YWO4 [I41/a], at 9 GPa / DFT (PBEsol) / mean density of states in a window of roughly ±0.4 eV centred on EF: 0.649 states/eV per atom
Zr2TiSSe5 [#156], at the lattice parameters of TiPt2SSe5 / rev-vdW-DF2 / mean density of states in a window of roughly ±0.2 eV centred on EF: 0.286 states/eV per atom
Pb3Se4 [#12] / PET-OMAD-S (machine-learned potential) / Hill shear modulus: 10.52 GPa / modulus of elasticity (Hill average): 28.22 GPa / Poisson's ratio (Hill): 0.341 / longitudinal wave velocity of the polycrystalline aggregate: 2.408 km/s / transverse acoustic velocity vT in polycrystalline form: 1.183 km/s / elastic Debye temperature θD: 127.9 K
TiCu3 [Fm-3m] / AM05 / E_f: -0.06 eV atom⁻¹
Ag2HgGeSOTe2 [P1], +1% biaxial strain in the (001) plane / DFT (PBEsol) / lattice parameter along the a axis: 5.246 Å / lattice parameter b: 6.009 Å / unit-cell edge length c: 6.865 Å / density: 7.076 g/cm^3 / average nearest-neighbor distance ⟨dNN⟩: 2.293 Å / longest Ag bond length in the first coordination shell: 2.990 Å
Ba2UMnS6 [Fm-3m] / DFT (PBEsol) / cell volume per atom: 23.8 Å³/atom
Al2NP [#31] / PET-OMAD-S (machine-learned potential) / incompressibility: 118 GPa
Hg2CdS2Se [#36] / hybrid DFT (HSE06) / theoretical energy band gap: 0.81 eV
Cr3Co4 [I4/mmm] / DFT (r2SCAN) / density: 8.211 g/cm^3 / average nearest-neighbor distance ⟨dNN⟩: 2.424 Å / lattice parameter along the a axis: 2.838 Å / unit-cell edge length c: 19.67 Å / mean Co-site bond distance (CN = 14): 2.614 Å
ordered Ba0.25Ca0.75O [#221], at the lattice parameters of SrCa3O4 / DFT (r2SCAN) (remark: doubtful: two programs disagree under PBEsol) / elastic stiffness coefficient c11: 276.5 GPa / Poisson's ratio (Hill): 0.288 / longitudinal wave velocity of the polycrystalline aggregate: 7.220 km/s
C10H11NTe [#2], under 1 GPa / DD-RSH-CAM / theoretical minimum vertical band gap: 4.921 eV
Zr2V2Se7Te [#6], at the lattice parameters of Hf2Zr2Se7Te / HSE06+D3(BJ) / theoretical energy band gap: 0.00 eV
ordered Al0.5Ga1.5Te3 [#148] / MACE-MPA-0 (machine-learned potential) / elastic stiffness coefficient c44: 12.70 GPa / Poisson's ratio (Hill): 0.315 / longitudinal wave velocity of the polycrystalline aggregate: 2.938 km/s / transverse acoustic velocity vT in polycrystalline form: 1.528 km/s / elastic Debye temperature θD: 169.0 K
HfPd2In [P4/mmm], -0.75% uniaxial strain along [100] / DFT (r2SCAN) / cell volume per atom: 18.1 Å³/atom
ordered BaMg0.75Zn0.25 [#123], +2.4% (001) biaxial strain / DFT (PBEsol) / cell volume per atom: 37.8 Å³/atom
InAlAgLiS4 [#82] / MGGAC / CBM effective mass: 0.34 m₀
Mo3W4 [#166], -2.4% (0001) biaxial strain / DFT (r2SCAN) / mean density of states in a window of roughly ±0.2 eV centred on EF: 0.472 states/eV per atom / strain energy: 29.54 meV per atom / ⟨σ∥⟩ (tension positive): -12.50 GPa
Al2Ga3In2Sb7 [#160] / hybrid DFT (HSE06) / cell volume per atom: 30.8 Å³/atom
Np [P4/nmm], +2% biaxial strain in the (001) plane / CHGNet 0.3.0 (machine-learned potential) (remark: doubtful: it relaxed to a cell whose proportions differ from the given one's by over 8%) / cell volume per atom: 18.5 Å³/atom [lab value: unstrained Np (Pnma): volume 19.22 Å³/atom (diffraction)]
C8H9NOS [P-1], at 1.5 GPa / r²SCAN+D3(BJ) / theoretical energy band gap: 3.55 eV
InAl3P4S12Se4 [#1] / hybrid DFT (HSE06) / lowest photon energy hν with α ≥ 10 μm⁻¹: 4.029 eV / reflectivity at 589 nm: 16.85 % / index of refraction at 589 nm: 2.393 / extinction coefficient κ (λ = 589 nm): 0.000 / index of refraction at 193 nm: 2.317 / extinction coefficient κ (λ = 193 nm): 1.620
tin carbide (SnC) [#44] / vdW-DF2 (remark: doubtful: it includes the strain energy of another functional's geometry) / E_f: 1.57 eV atom⁻¹
Zn2HgS2Se [#160] / DFT (r2SCAN) / CBM effective mass: 0.09 m₀
SrB2S4 [#148] / hybrid DFT (HSE06) / cell volume per atom: 22.9 Å³/atom [lab value: volume 21.93 Å³/atom (diffraction)]